Crystal & Symmetry & observed & Functional & Remark & Formation energy [eV per atom] \\
\hline
Pt$_{3}$BiIn$_{6}$ & Cm & - & GGA-PBEsol & - & -0.26 \\
GePb3C3Sn & Amm2 & - & vdW-DF-cx & doubtful: it includes the strain energy of another functional's geometry & 1.24 \\
Co$_{2}$IrNb & P4/mmm & - & HSE & - & -0.05 \\
A15 GaMo$_{3}$ & Pm-3n & formation enthalpy -66.4 kJ/mol, or -0.172 eV/atom (powder, high-temperature direct synthesis calorimetry) & r²SCAN & - & -0.19 \\